Task: estimate the DFT (r2SCAN) result for monoclinic In4N3Sb (Pm).
Answer: average of the 4 shortest interatomic distances from the Sb site 2.715 Å

Task: estimate the SevenNet-l3i5 (machine-learned potential) result for trigonal InGaPAs (P3m1).
Answer: ΔEf -0.29 eV atom⁻¹

Task: estimate the SCAN+rVV10 result for orthorhombic Ru4Al3Sn (Pmmm).
Answer: mean atomic volume 13.8 Å³ per atom

Q: What does DFT (r2SCAN) give for cubic In (indium) (Im-3m)?
A: The mean atomic volume is 26.6 Å³ per atom.
In experiments on In (I4/mmm), the volume is 26.14 Å³/atom (diffraction).

Task: estimate the MACE-MPA-0 (machine-learned potential) result for orthorhombic Hf4N (Cmmm).
Answer: mean atomic volume 18.6 Å³ per atom

Q: What does DFT-PBEsol give for orthorhombic PtAu2 (Cmcm)?
A: The electron-phonon coupling constant λ is 0.130 and the average distance an electron travels between collisions at 300 K is 33.20 nm.

Q: What does sX-LDA give for tetragonal Sr4GeTe5 (I4/mmm)?
A: The theoretical E_gap is 1.41 eV.

Q: What does HSE12s give for Sr2BeSb2 (Cmc21)?
A: The theoretical E_gap is 0.00 eV.